Simulation summary

PBE+SOC gives selenium (Se) (Pm-3m) a density of states within about 0.2 eV of the Fermi level of 0.532 states/eV per atom and a mean Fermi velocity of 14.67 10⁵ m/s.
PBE predicts that W3Mo4 (Fmmm) ((001)-plane biaxial strain: -0.8%) has a volume of 15.8 Å³ per atom.
PBEsol gives Ge3CO8 (C2) a bulk modulus of 36 GPa.
RPBE predicts that Be5Sc (P6/mmm) ((0001)-plane biaxial strain: -0.5%) has a calculated band gap of 0.00 eV.
PBEsol gives Ta2WCo9 (R3m) a volume of 11.4 Å³ per atom.
PBE+D3(BJ) gives WSTe (P-6m2) a lattice constant a of 3.307 Å, a lattice constant c of 12.94 Å, a density of 9.305 g/cm³ and a mean distance to the nearest neighbour of 2.569 Å.
HSE06@PBE gives a freestanding sheet of Sb4S3SeTe2 (+1.2% in-plane uniaxial strain perpendicular to the shortest lattice vector) (remark: doubtful) an ionization potential of 5.36 eV.
r²SCAN gives MgZn2Te3 (P3m1) ((11-20)-plane biaxial strain: -0.8%) an energy relative to the unstrained cell of 1.030 meV/atom and a mean in-plane stress, positive in tension of -0.659 GPa.
r²SCAN gives ScAlN2 (P3m1) (+1.5% [0001] uniaxial strain) a lattice constant a of 3.307 Å, a lattice constant c of 5.244 Å, a density of 3.342 g/cm³, a mean distance to the nearest neighbour of 1.942 Å, a shortest distance from Al to its first shell of neighbours of 1.882 Å and a longest distance from Al to its first shell of neighbours of 1.979 Å.
rev-vdW-DF2 gives HfZrN2 (P4/mmm) a volume of 11.7 Å³ per atom.
SevenNet-l3i5+D3(BJ) (machine-learned potential) gives Ba2GaTaO6 (Fm-3m) a bulk modulus of 157 GPa.
PBE+D3(BJ) predicts that Sn5S3Se7 (Cm) ((010)-plane biaxial strain: +2.4%) has a mean electron mass of 0.35 electron masses.
GFN1-xTB (tight binding) predicts that CuPt-ordered GaAlAs2 (R3m) (ε = -4.5% along [0001], all other strain components zero) (remark: without LO-TO splitting) has a top optical phonon of 355 cm⁻¹.
PBE predicts that Li2TaNbO6 (R3) (remark: doubtful: it includes the strain energy of another functional's geometry) has an energy of formation of -2.63 eV per atom.
PBEsol predicts that Ir2GaSn (P-6m2) has a volume of 17.7 Å³ per atom.
WC gives RuPdGe2 (P21) (remark: doubtful) a density of states within about 0.2 eV of the Fermi level of 0.195 states/eV per atom.
r²SCAN predicts that Ba3Sn2Te7 (I4/mmm) (at 2 GPa) has a volume of 36.1 Å³ per atom.
PBEsol gives WMoN2 (P-6m2) (ordering with P-6m2 symmetry, 12% of pairs unlike) a volume of 9.9 Å³ per atom.
RPBE gives Ba2OI2 (Cmmm) a mean electron mass of 0.72 electron masses.
PBEsol predicts that Al2AsSb (P-4m2) (remark: doubtful) has a mean electronic relative permittivity of 11.27.
PBE predicts that GeSiO4 (P21) (+2% [100] uniaxial strain) has a longest distance from O to its first shell of neighbours of 1.768 Å and a mean transverse strain of -0.091 %.
PBEsol gives Zr5Nb (Pmm2) a volume of 21.4 Å³ per atom.
PBEsol predicts that STO (SrTiO3) (Amm2) (P = 6 GPa) (remark: doubtful) has a shortest distance from Sr to its first shell of neighbours of 2.723 Å and a longest distance from Sr to its first shell of neighbours of 2.732 Å.
PET-OMat-S (machine-learned potential) gives TiRuO3 (R3c) (remark: doubtful: it relaxed to a cell whose proportions differ from the given one's by over 8%; without LO-TO splitting) a top optical phonon of 621 cm⁻¹.
PBEsol predicts that Co8Si3Ge (Pm) (spins alternating (010) planes) (remark: doubtful) has a largest spin moment on one atom of 0.000 μB and a spin polarisation near the Fermi level of -7.70 %.
LDA gives RuGe (Pm-3m) (remark: without LO-TO splitting) a top optical phonon of 169 cm⁻¹.
LDA gives Cs4WTeO6 (P3) (under +6.75% shear between [1-100] and [11-20]) a calculated smallest direct gap of 2.119 eV.
PBE predicts that Mg2NF (P-3m1) has an energy of formation of -1.56 eV per atom.
WC gives PtPd2 (Cmcm) an energy relative to the I4/mmm order of -5.232 meV/atom.
r²SCAN gives Cu3Au-type AuAg3 an energy of formation of -0.06 eV per atom.
PW91 predicts that perovskite-type rubidium niobate (Amm2) has a volume of 14.1 Å³ per atom. In experiments on it, the volume is 13.63 Å³/atom (300 K, diffraction).
PBE+U predicts that Mg3Mn3CoO8 (C2/m) has a lattice constant a of 10.41 Å, a lattice constant b of 6.077 Å, a lattice constant c of 6.150 Å and a β of the conventional cell of 126.1 °.